Crystal  Symmetry  Case  Method  Remark  Calculated minimum direct band gap [eV]  experiment
trigonal Sn₂TiS₃Se₃  P3m1, #156  at 0.5 GPa  N12-SX  -  1.085  -
Zn4SeS3Br4  P1  -  HSEsol  -  3.215  -
trigonal Zn₂SSe  P3m1, #156  +1.5% uniaxial strain along [0001]  DFT-PBEsol  -  1.377  -
CdAl4As4S  R3m  +1.5% biaxial strain in the (0001) plane, other dimensions held  DFT (LDA)  -  1.377  -
YGaO3  R32  -  DFT-PBEsol  -  3.350  -
SnSi5  I-4m2  +1.2% uniaxial strain along [110]  DFT-HSE06  -  0.884  -
rhombohedral Nb₂Fe₃Sn₂  R3m, #160  -  GW (G0W0 from HSE06)  -  0.574  -
rhombohedral Sn₂AlTaO₆  R3̄, #148  on the lattice of Pb2AlTaO6  DFT (LDA)  -  1.948  -
trigonal LiRhS₂  P3̄m1, #164  -  DFT (LDA)  -  0.889  -
trigonal MgHgZnSe₃  P3m1, #156  -2% biaxial strain in the (11-20) plane  AM05  -  0.279  -
YAgSn2S4  P2/m  -2% uniaxial strain along [001]  DFT-HSE06  -  1.264  -
orthorhombic Cs₂TlPO₄  Imm2, #44  -  GW (G0W0 from r2SCAN)  -  5.706  -
HgMoO4  C2/c  -  AM05  -  2.477  -
SrSc2HfO6  P-3m1  -  DFT-HSE06  -  4.878  -
CdBe7S5Se3  P3m1  +1.5% biaxial strain in the (0001) plane, other dimensions held  GLLB-SC  -  3.547  -
tetragonal RbNaOsO₄  I4̄, #82  -  DD-r2SCANH  -  5.138  -
orthorhombic Ba₄SeTe₃  Cmmm, #65  -  N12  -  1.648  -
Cs3NaMoWO8  P3m1  +1% biaxial strain in the (0001) plane  DFT-r2SCAN  -  5.127  -
monoclinic Cu₂Al₂S₃Te  C2, #5  +0.75% biaxial strain in the (100) plane  DFT-HSE06  -  2.363  -
monoclinic Ge₂BiSbSe₅  Cm, #8  +1% uniaxial strain along [100], other dimensions held  MGGAC  -  0.646  -
monoclinic ZnCdP₄  Pc, #7  +1.5% shear strain between [010] and [001]  DFT-HSE06  -  2.478  -
rhombohedral Ga₅AlP₂As₄  R3, #146  +3.6% uniaxial strain along [1-100], other dimensions held  GAM  -  0.479  -
alpha-CuInSe₂  -  +1.6% uniaxial strain along [110], other dimensions held  DFT-HSE06  -  0.715  unstrained CuInSe2 (chalcopyrite, I-42d): band gap = 1.02 eV
trigonal Na₄Se₃S  P3m1, #156  -  PBE0  -  2.330  -
orthorhombic InS  Pnnm, #58  +1% biaxial strain in the (001) plane, other dimensions held  PBEsol+D3  -  1.636  unstrained InS (orthorhombic, Pnnm): smallest direct gap = 2.58 eV (single crystal, 10 K, optical absorption)
orthorhombic LiYLuF₇  Amm2, #38  -  AK13  -  7.752  -
BeAg2TiSe4  I-4  at 1 GPa  CAM-B3LYP  -  5.117  -
TiMo3S2Se6  P3m1  -3% biaxial strain in the (0001) plane  HSE06+D3(BJ)  doubtful  0.673  -
Sr3PbS4  Pmmm  -  DFT-r2SCAN  -  2.670  -
monoclinic CsI₂  C2/m, #12  +2.25% shear strain between [010] and [100]  GLLB-SC  -  2.797  -
gamma-H₄NBr  P4/nmm, #129  -  B3LYP  -  5.910  -
LaTiTaO6  P-31c  +0.5% biaxial strain in the (0001) plane  DD-PBE0  -  5.721  -